spinel ZnGa2O4 (space group Fd-3m); HSEsol; lattice parameter a: 8.263 angstrom [measured: a = 8.34 Å (H1_1 (spinel type), diffraction)]
CdSiP2 (space group I-42d); r²SCAN0; NAC-corrected ω_max at Γ: 527 cm-1
Rb₂Cu₂TiS₄ (space group P4₂/mcm); revPBE+D3; volume per atom: 22.1 Å^3/atom [measured: volume 22.95 Å³/atom (153 K, diffraction)]
lanthanum orthoferrite (LaFeO₃); AM05; spin contribution to the Fe magnetic moment: 2.41 μB [measured: ordered moment 4.6 μB (for Fe)]
L21 Ni₂ZrSn; rev-vdW-DF2; formation energy per atom: -0.54 eV/atom
Li₂MoO₄ (space group R3̄); revPBE+D3; ε(0): 5.4 [measured: static permittivity 5.5 (ceramic, at microwave frequency)]
orthoferrite YbFeO3 (space group Pnma); BLYP (remark: in its own antiferromagnetic order); magnetic moment: 0.00 Bohr magnetons per atom [measured: saturation moment per atom 0.009 μB (orthoferrite, in a saturating field, weak ferromagnetic moment of canted antiferromagnet)]
zinc-blende InSb (space group F-43m); r²SCAN+D4; volume per atom: 34.8 Å^3/atom [measured: volume 34.12 Å³/atom (diffraction)]
FeGa₃ (space group P4₂/mnm); B3LYP; Θ_D: 414 K [measured: Debye temperature 382 K (single crystal, calorimetric, T^3 term of heat capacity below 3 K)]
L12 LuPd₃; DFT (PBEsol); lattice parameter a: 4.018 angstrom [measured: a = 4.036 Å (diffraction)]
CdI2-type CoBr₂; vdW-DF-cx; G (polycrystalline average): 10.4 GPa; isotropic Young's modulus: 27.1 GPa; polycrystalline Poisson's ratio ν: 0.304; C11: 55.7 GPa; C12: 30.9 GPa; C13: 8.3 GPa
RuB2-type OsB₂; HSEsol; G (polycrystalline average): 188 GPa; isotropic Young's modulus: 479 GPa; polycrystalline Poisson's ratio ν: 0.272; C11: 626 GPa; C12: 193 GPa; C13: 135 GPa [measured: Young's modulus 410 GPa (polycrystal, nanoindentation)]